[DFT (LDA)] Al2 Hf1 Ta2, slab cut parallel to the (100) plane, thickness: approx. 11 Å, indexing: ordered cell, substitution: In for outermost Al: work function = 4.56 eV
[PET-OMat-S (machine-learned potential)] Cd1 Mg2 Te3 (#9), (010) face, 13.7 Å thick film: surface energy = 0.25 J/m²
[DFT-r2SCAN] Cl6 K1 Rb2 Rh1 (#164), neutral Cl vacancy (V_Cl), calculated in a cell of 30 atoms: net spin moment of the cell = 1 μB, largest spin moment on one atom = 0.719 μB
[DFT (LDA)] Os1 Te2 (#58), (100) face, 21.1 Å thick film (remark: doubtful: it includes the strain energy of another functional's geometry): surface energy = 2.03 J/m²
[DFT-r2SCAN] TmPtP (P-6m2): net moment = 0.54 μB per atom
[DFT-PBEsol] As1 In6 N2 P1 Sb2 (#8): mean distance from As to its 4 nearest neighbours = 2.581 Å, mean distance from P to its 4 nearest neighbours = 2.512 Å
[r²SCAN+SOC] SrPt2Ge (P63/mmc), (10-10) surface, 11.3 Å film: work function = 3.81 eV
[DD-RSH-CAM] β-InSe (P63/mmc), Co substituting for In, 1 in 16: theoretical widest gap near the Fermi level = 0.745 eV, theoretical gap between filled and empty levels = 0.369 eV, net spin moment of the cell = 2 μB, largest spin moment on one atom = 2.724 μB [lab value: InSe (P63/mmc): band gap = 1.34 eV (as the energy of the lowest free exciton, at 17 K, by optical absorption, on a single crystal)]